Crystal, Space group, Case, Method, Remark, Result, experiment
w-BN, P63mc, -, HSEsol, -, theoretical minimum direct band gap 9.906 eV, "BN (hexagonal (layered), P63/mmc): smallest direct gap 6.42 eV (film, 300 K, photocurrent excitation spectroscopy)"
monoclinic Bi2Ge2Te5, Cm, -1% uniaxial deformation along [010], HSE06@PBE, doubtful, theoretical band gap E_g 0.51 eV, -
orthorhombic AsGaIn2Sb2, Imm2, -, PBE, -, heat of formation -0.15 eV atom⁻¹, -
monoclinic GeSi7, Pm, -, LDA, -, cell volume per atom 20.1 Å3/atom, -
CaSrZr2O6, P4/mmm, -, SevenNet-l3i5 (machine-learned potential), -, heat of formation -3.12 eV atom⁻¹, -
tetragonal CdGa2GeN4, I-4, biaxially strained by +0.75% in the (001) plane, HSE06@PBE, -, theoretical band gap E_g 2.04 eV, -
hexagonal FeGe, P6/mmm, spins ferromagnetic, LDA, -, net spin moment 0.66 μB/atom, "FeGe (cubic B20, P213): saturation moment per atom 0.5 μB"
cubic beryllium carbide (Be2C), Fm-3m, -2.25% uniaxial deformation along [111], TPSS, -, hole conductivity effective mass (directional harmonic mean) 0.312 m₀, -
hexagonal intermetallic LaRu3Pb2, P6/mmm, -, SevenNet-l3i5 (machine-learned potential), without LO-TO splitting, highest phonon wavenumber at q = 0 (without LO–TO splitting) 205 1/cm, -
Ir2GeSi, P21/m, -, PET-OMat-S (machine-learned potential), without LO-TO splitting, highest phonon wavenumber at q = 0 (without LO–TO splitting) 397 1/cm, -
orthorhombic intermetallic Mo2RuCuAl8, Pmm2, biaxially strained by -2% in the (001) plane, PBEsol, -, cell volume per atom 17.0 Å3/atom, -
cubic Na2PbCuBr6 (sodium lead copper bromide), Fm-3m, -, PBEsol, -, heat of formation -0.95 eV atom⁻¹, -
orthorhombic platinum silicide, Pnma, -, revPBE, -, cell volume per atom 15.6 Å3/atom, volume 14.95 Å³/atom (diffraction)
zinc-blende boron phosphide, F-43m, -, PBEsol, -, mass per unit volume 3.003 g/cm³; ⟨d_NN⟩ 1.958 Å; cell parameter a 4.521 Å; mean distance d_avg of the 4 nearest atoms from the P site 1.958 Å, "density 2.97 g/cm³ (sphalerite, theoretical (X-ray) density), a = 4.538 Å (zinc blende, single crystal, 100 K, single-crystal XRD)"
rhombohedral CNbPV, R3m, -, PET-OMAD-S (machine-learned potential), -, c44 104.8 GPa; ν_H 0.308; longitudinal wave speed c_L in a polycrystal 7.292 km s⁻¹; transverse acoustic velocity v_T in polycrystalline form 3.842 km s⁻¹; Debye temperature from elastic constants 554.8 K, -
orthorhombic PdPt5Ge3 (palladium platinum germanide), Amm2, -, SCAN, -, D(E) averaged from about 0.2 eV below to about 0.2 eV above E_F 0.216 states/eV per atom, -
HfS2Se2Sn, -, "ultrathin sheet, in-plane uniaxial ε = +3%, ⊥ shortest lattice translation, other dimensions kept constant", PBE, doubtful, work function 5.85 eV, -
L11 CuNi, -, "(0001) in-plane biaxial strain of -3.6%, no out-of-plane cell relaxation", LDA, doubtful, highest spin magnetic moment among all atomic sites 0.000 μB, -
CdSiP2, P3m1, -, LDA, -, heat of formation 0.03 eV atom⁻¹, CdSiP2 (I-42d): formation enthalpy -108.8 kJ/mol
yttrium ruthenate pyrochlore, -, -, LDA, -, cell parameter a 9.982 Å; mass per unit volume 6.570 g/cm³; ⟨d_NN⟩ 2.012 Å, "a = 10.143 Å (pyrochlore, neutron powder diffraction)"
tetragonal MgZnO2 (magnesium zinc oxide), I-42d, biaxially strained by +1% in the (100) plane, PBEsol, -, unit cell dimension c 9.284 Å; mass per unit volume 4.245 g/cm³; ⟨d_NN⟩ 1.974 Å; shortest Zn–neighbor distance in the first coordination shell 1.983 Å; longest center-to-vertex distance in the Zn coordination polyhedron 1.984 Å; lattice strain Δd/d_0 of the (100) planes -1.575 %, -
trigonal SSeTi, P3m1, -, PBE+D3(BJ), -, cell volume per atom 19.4 Å3/atom, -
monoclinic As2In6PSb3, Cm, "(100) in-plane biaxial strain of +1%, no out-of-plane cell relaxation", r2SCAN, -, D(E) averaged from about 0.4 eV below to about 0.4 eV above E_F 0.405 states/eV per atom; energy difference ΔE with respect to the unstrained lattice 1.863 meV atom⁻¹; mean in-plane normal stress in the tension-positive convention 1.161 GPa, -
tetragonal La2ScAlO6 (lanthanum scandium aluminum oxide), I4/m, biaxially strained by +1% in the (001) plane, PBE, -, energy difference ΔE with respect to the unstrained lattice 2.181 meV atom⁻¹; mean in-plane normal stress in the tension-positive convention 2.788 GPa, -
hexagonal close-packed ruthenium, -, -, LDA, -, D(E) averaged from about 0.2 eV below to about 0.2 eV above E_F 0.769 states/eV per atom; avg. Fermi velocity v_F 6.761 10⁵ m/s, -
cubic lanthanum aluminate, Pm-3m, -, HSE06@PBE, -, theoretical band gap E_g 5.16 eV, LaAlO3 (amorphous): band gap 5.6 eV
tetragonal BaSrTa2O6 (barium strontium tantalum oxide), P4/mmm, +1.6% uniaxial deformation along [100], PBE, -, energy difference ΔE with respect to the unstrained lattice 2.666 meV atom⁻¹; uniaxial stress (tension positive) 4.003 GPa, -
tetragonal AsGaInP, P-4m2, biaxially strained by -2.4% in the (110) plane, PBE, -, theoretical minimum direct band gap 0.263 eV, -
monoclinic CdSnO2 (cadmium tin oxide), P21/m, external pressure of 9 GPa, r2SCAN+rVV10, -, theoretical band gap E_g 0.15 eV, -
orthorhombic intermetallic Fe3CoPd4Ni4, Pmm2, biaxially strained by +0.8% in the (001) plane, MACE-MPA-0 (machine-learned potential), -, cell volume per atom 13.0 Å3/atom, -
trigonal Al5GaAs6 (aluminum gallium arsenide), P31m, -, GFN1-xTB (tight binding), -, c44 22.94 GPa; ν_H 0.309; calculated Vickers hardness (empirical relation) 4.318 GPa; longitudinal wave speed c_L in a polycrystal 5.020 km s⁻¹; transverse acoustic velocity v_T in polycrystalline form 2.639 km s⁻¹; Debye temperature from elastic constants 313.3 K, -
orthorhombic C2Si3, Imm2, -, RPBE, -, D(E) averaged from about 0.2 eV below to about 0.2 eV above E_F 0.137 states/eV per atom, -